Simulation summary

We ran PET-OMat-S+D3(BJ) (machine-learned potential) on Ga2AlN3 (#156) and found that its atomic volume is 11.1 Å3/atom.

When CdSnGe2O7 (#5) is calculated with r²SCAN+rVV10, the atomic volume is 12.8 Å3/atom.

When In2AlAsSb2 (Imm2) (at 1.5 GPa) is calculated with LDA, the atomic volume is 28.5 Å3/atom.

Experiment gives MgGeO3 (C2/c) at ambient pressure a volume of 10.88 Å³/atom (293 K, diffraction). When clinopyroxene magnesium metagermanate (6 GPa) is calculated with PBEsol+D3(BJ), the atomic volume is 10.4 Å3/atom.

When unstrained CaTiSiO5 (C2/c) is measured, the volume is 11.49 Å³/atom (diffraction). We ran rigid-ion Morse (force field) on sphene (calcium titanosilicate) (#15) (+4.5% equibiaxial strain in (100)) and found that its atomic volume is 12.5 Å3/atom.

When unstrained RbLuSe2 (R-3m) is measured, the volume is 29.06 Å³/atom (153 K, diffraction). When RbLuSe2 (R-3m) (-3% uniaxial strain along [0001]) is calculated with PBE, the atomic volume is 29.5 Å3/atom.

Measurements on TaSi2 (P6422) find a volume of 14.47 Å³/atom (diffraction). We ran r2SCAN on tantalum disilicide (TaSi2) (#70) and found that its atomic volume is 14.6 Å3/atom.

When MnCoNi2 (#47) (under uniaxial strain of -1% in the [001] direction) is calculated with PBEsol, the atomic volume is 10.6 Å3/atom.